Calculated properties

Formula & Space group & System & Theory & Remark & Result & lab value \\
\hline
CaAg3Ga & I4mm & - & DFT-PBEsol & - & density of states within about 0.2 eV of the Fermi level 0.427 states/eV per atom; Drude plasma energy (mean over directions) 5.714 eV; Drude plasma energy (in the basal plane) 5.567 eV; Drude plasma energy (along c) 5.998 eV; resistivity times mean free path, ρλ (mean over directions) 12.33 10⁻¹⁶ Ω m²; resistivity times mean free path, ρλ (in the basal plane) 12.64 10⁻¹⁶ Ω m² & - \\
SnAg$_2$MgSe$_4$ & I$\bar{4}$ & - & DFT-HSE06 & - & calculated smallest direct gap 1.194 eV & - \\
InAl3N3As & Pm & at 16 GPa & rMS-RPBEl & - & volume 13.0 Å³/atom & - \\
Ag$_5$Nb & P4/mmm & - & DFT-r2SCAN & - & formation energy 0.11 eV/atom & - \\
AuRbCsF$_6$ & Cm & - & DFT-r2SCAN & - & calculated band gap 0.00 eV & - \\
Cu$_4$AuZr & F$\bar{4}$3m & (111) plane strained biaxially by -1.6% & DFT-HSE06 & - & calculated band gap 0.00 eV & - \\
MoAlNb$_2$ & P4/mmm & - & DFT-r2SCAN & - & resistivity times mean free path, ρλ (in the basal plane) 10.86 10⁻¹⁶ Ω m²; resistivity times mean free path, ρλ (along c) 17.07 10⁻¹⁶ Ω m² & - \\
chalcopyrite SnZnAs$_2$ & - & - & GW (G0W0@HSE06) & - & calculated band gap 0.77 eV & band gap 0.73 eV (chalcopyrite, at Γ) \\
Cd$_2$K$_2$OSe$_2$ & C2/m & - & DFT (LDA) & - & volume 23.5 Å³/atom & - \\
NaHS & P2$_1$/m & - & HSE06+BSE & - & binding energy of the lowest direct exciton 0.650 eV; energy of the lowest bright exciton 3.717 eV; refractive index at 589 nm with excitons 2.072 & - \\
Sr2NF & R-3m & - & mTASK & - & mean electron effective mass 0.62 m_e & - \\
ordered YTe$_{0.5}$S$_{0.5}$ & R3m & - & PET-OMat-S (machine-learned potential) & - & elastic constant C44 58.59 GPa; Poisson's ratio (Hill average) 0.255; longitudinal speed of sound in a polycrystal 4.805 km/s; transverse speed of sound in a polycrystal 2.756 km/s; elastic Debye temperature 311.7 K & - \\
Sc3RuLi2 & P4/mmm & - & DFT-HSE06 & - & density of states within about 0.4 eV of the Fermi level 0.581 states/eV per atom; spin polarisation near the Fermi level 7.39 %; largest spin moment on one atom 0.329 μB & - \\
Cs$_3$SO$_4$F & P$\bar{4}$3m & - & PBEsol+D4 & without LO-TO splitting & highest zone-center phonon frequency 1060 cm-1 & - \\
ordered Cs$_{0.5}$Rb$_{0.5}$CdP & P4mm & (001) plane strained biaxially by -0.8% & PBEsol0+SOC & without LO-TO splitting & highest zone-center phonon frequency 264 cm-1 & - \\
B$_2$CTe & I$\bar{4}$2d & - & evGW0@r2SCAN & - & calculated smallest direct gap 0.984 eV & - \\
SnLiCsBr$_4$Cl$_2$ & C2 & biaxially strained by -3% in the (001) plane, cell otherwise fixed & DFT-r2SCAN & - & energy relative to the unstrained cell 6.850 meV/atom; mean in-plane stress, positive in tension -1.099 GPa & - \\
PdNbTi$_2$ & Fm$\bar{3}$m & - & WC+SOC & - & calculated band gap 0.00 eV & - \\
InSc$_2$BN$_4$ & R3m & - & DFT-r2SCAN & - & hole mass (harmonic mean over directions) 0.610 m_e & - \\
CuZr$_2$Y & P4mm & - & DFT-HSE06 & - & density of states within about 0.2 eV of the Fermi level 0.713 states/eV per atom; mean Fermi velocity 3.150 10⁵ m/s & - \\
ordered Rb$_{0.5}$Li$_{0.5}$HI$_2$ & I222 & - & DFT-HSE06 & - & volume 35.9 Å³/atom & - \\
Zr2Ga & P63/mmc & - & vdW-DF-C09 & - & volume 19.5 Å³/atom & Zr2Ga (I4/mcm): volume 20.39 Å³/atom (diffraction) \\
NiV$_2$ & Fmmm & (010) plane strained biaxially by +2% & DFT-HSE06 & - & density of states within about 0.2 eV of the Fermi level 0.724 states/eV per atom; mean Fermi velocity 4.369 10⁵ m/s; energy relative to the unstrained cell 9.392 meV/atom; mean in-plane stress, positive in tension 5.823 GPa & - \\
IrNiHf$_2$ & Fm$\bar{3}$m & - & DFT-PBEsol & - & lowest optical phonon at the zone centre (negative if imaginary) 65.51 cm⁻¹ & - \\